revPBE+D3 run on C14 TaMn2 finished: formation energy from the elements = -0.27 eV atom⁻¹ [expt.: formation enthalpy -43 kJ/mol (give or take 0.026, by direct synthesis calorimetry)]
MS2 run on C15 LaRu2 (Fd-3m) finished: net magnetization = 0.09 Bohr magnetons per atom
B3LYP run on hexagonal Mn5Si3 (P63/mcm) finished: volume = 13.6 Å3/atom [expt.: volume 12.44 Å³/atom (diffraction)]
RPBE run on Ba5Ta4O15 (P-3m1) finished: ε_∞ = 4.61
revPBE run on calcium subnitride (Ca2N) (R-3m) finished: volume = 24.8 Å3/atom [expt.: volume 24.02 Å³/atom (298 K, diffraction)]
DFT-LDA run on rock-salt SrTe (Fm-3m) finished: calculated band gap E_g = 1.44 eV [expt.: smallest direct gap 3.6 eV (optical spectroscopy)]
optB86b-vdW run on B20 MnSi (P213) finished: calculated band gap E_g = 0.00 eV [expt.: band gap 0 eV (a metal, no gap)]
HSEsol run on Ba2TbNbO6 (I4/m) finished: unit cell dimension a = 5.909 Å, unit-cell edge length c = 8.435 Å [expt.: a = 5.984, c = 8.482 Å (diffraction)]
r2SCAN with independent particles and HSE06's gap, at 589 nm run on rock salt magnesium monosulfide (Fm-3m), geometry optimized with r2SCAN finished: RI = 2.32, birefringence = 0.000 [expt.: refractive index 2.27 (halite structure, at 589 nm)]
SCAN run on monoclinic CuMnO2 finished: elastic stiffness coefficient c33 = 396 GPa, elastic stiffness coefficient c44 = 28.4 GPa, elastic stiffness coefficient c66 = 42.8 GPa
PBE+U run on BiMg2VO6 (Pnma) finished: static dielectric constant = 13.1
HSEsol run on HfAu3 (Pmmn) finished: formation energy from the elements = -0.52 eV atom⁻¹